Computed values

Within r2SCAN, Cs2HfTe2Se (Cmc2_1, No. 36) is found to have a mean atomic volume of 44.2 Å³ per atom.

tetragonal copper manganese arsenide (compare: mixture) was studied in RPBE, where its bandgap computed using the RPBE functional equals 0.00 eV.

Within PBE, CaCdPb (P-62m) is found to have a D_calc of 6.93 g/cm3, a formation energy with respect to competing phases of -21 meV/atom, an atomization energy per atom of 2.26 eV/atom and a density of states at the Fermi energy of 0.23 per eV per atom.

Measurements on AlOCl (Pmmn) find a volume of 16.71 Å³/atom (diffraction). Within r2SCAN+rVV10, aluminum oxychloride (Pca2_1, No. 29) is found to have a mean atomic volume of 18.4 Å³ per atom.

CaCrHO2 (P42/mnm) was studied in r2SCAN+rVV10, where its net magnetic moment μ equals 0.00 μB per atom.

CaIr2Ge2 (I4/mmm, No. 139) was studied in PBE, where its mean atomic volume equals 18.4 Å³ per atom.

Pr2TlSb4 (P-4m2, No. 115) was studied in r2SCAN+rVV10, where its mean atomic volume equals 30.9 Å³ per atom.

ZnMnSe2 (P-4m2, No. 115) was studied in r2SCAN, where its E_f equals -0.89 eV/atom.

Within r2SCAN, KCuMnTe2 (P4/nmm, No. 129) is found to have a maximum local moment m_max of 4.10 μB, a magnetization of 0.00 T, an abs(P(EF)) of 0.0 % and an E(lowest non-FM order) − E(FM) of -192 meV per magnetic atom.

TlTaB2O6 (Pmn2_1, No. 31) was studied in HSE06, where its net magnetic moment μ equals 0.00 μB per atom.

Cm2SeF4 (R-3m, No. 166) was studied in r2SCAN, where its E_f equals -3.76 eV/atom.

Within r2SCAN, copper zinc germanium selenide (P-42c, No. 112) is found to have a net magnetic moment μ of 0.00 μB per atom.

Within r2SCAN+rVV10, Y8P3I8 (R-3m) is found to have an E_f of -1.61 eV/atom.

Within r2SCAN, MgNi2B2 (Cmmm) is found to have a net magnetic moment μ of 0.00 μB per atom.

LiAgF6 (R-3, No. 148) was studied in LDA, where its net magnetic moment μ equals 0.00 μB per atom.

Within PBE, Cu2HfS3 (P31m) is found to have an E_f of -0.87 eV/atom.

YbMgGe (Pnma, No. 62) was studied in r2SCAN, where its shear modulus of elasticity equals 42 GPa and its tensile modulus equals 101 GPa.

CaPbF4 (P4/mmm, No. 123) was studied in r2SCAN, where its mean atomic volume equals 15.3 Å³ per atom.

Within PBE, Zr4TaGa2C3 (R3m, No. 160) is found to have a D_calc of 7.60 g/cm3, an atomization energy per atom of 6.92 eV/atom and a density of states at the Fermi energy of 0.30 per eV per atom.

Within r2SCAN+rVV10, TlZn4AsSe4 (Imm2, No. 44) is found to have a net magnetic moment μ of 0.00 μB per atom.

K2Mg(SeO3)2 (R-3m, No. 166) was studied in r2SCAN+rVV10, where its net magnetic moment μ equals 0.00 μB per atom.

CuZn2GaSe4 (P222_1, No. 17) was studied in r2SCANh, where its mean atomic volume equals 22.2 Å³ per atom.

Within PBE, FeTiTaO6 (P-42_1m, No. 113) is found to have a computed energy gap of 0.95 eV.

Within r2SCAN, LiPt6B (R-3, No. 148) is found to have a mean atomic volume of 14.2 Å³ per atom.